- Hf4NbVC6 (space group C2/m, no. 12): DFT-r2SCAN heat of formation -0.93 eV per atom
- Y2ZnSb4 (space group P-4m2, no. 115): DFT-HSE06 heat of formation -0.80 eV per atom
- lanthanum hafnium oxide (La2Hf2O7) (space group C2/m, no. 12): DFT-r2SCAN heat of formation -3.68 eV per atom
- NiCu2Al3 (space group Cmmm, no. 65): DFT (LDA) (remark: doubtful: it includes the strain energy of another functional's geometry) heat of formation -0.38 eV per atom
- Sc3Zn2Ga (space group P4/mmm): r2SCAN+SOC heat of formation -0.51 eV per atom
- Mg2ZrPt4Ge (space group P4/mmm, no. 123): r2SCAN+SOC heat of formation -0.74 eV per atom
- Cs2PuBr6 (space group P-3m1, no. 164): DFT-r2SCAN (remark: doubtful: it includes the strain energy of another functional's geometry) heat of formation -2.03 eV per atom [expt.: Cs2PuBr6 (Fm-3m): formation enthalpy = -1698 kJ/mol (298.15 K, selected value of the NEA critical review)]
- SrLaAgGe (space group F-43m, no. 216): DFT-r2SCAN heat of formation -0.55 eV per atom
- BaCa2O3 (space group Immm, no. 71): DFT-r2SCAN heat of formation -2.99 eV per atom
- MgPt6Ga (space group P4/mmm, no. 123): DFT (LDA) heat of formation -0.53 eV per atom
- In2CuGa3O6 (space group C2/m, no. 12): DFT-r2SCAN heat of formation -1.51 eV per atom
- AgCNTe (space group Pnnm, no. 58): DFT-r2SCAN heat of formation 0.34 eV per atom
- MgCdSi2Sb2As2 (space group C2): AM05+SOC (remark: doubtful: it includes the strain energy of another functional's geometry) heat of formation -0.06 eV per atom
- Ag2LiAsSe4 (space group I-4, no. 82): optB88-vdW (remark: doubtful: it includes the strain energy of another functional's geometry) heat of formation -0.26 eV per atom
- Ta4SnC2As (space group P-6m2, no. 187): DFT-HSE06 heat of formation -0.59 eV per atom
- Hf2CO (space group P4/mmm, no. 123): RPA@PBEsol (remark: doubtful: it includes the strain energy of another functional's geometry) heat of formation -1.70 eV per atom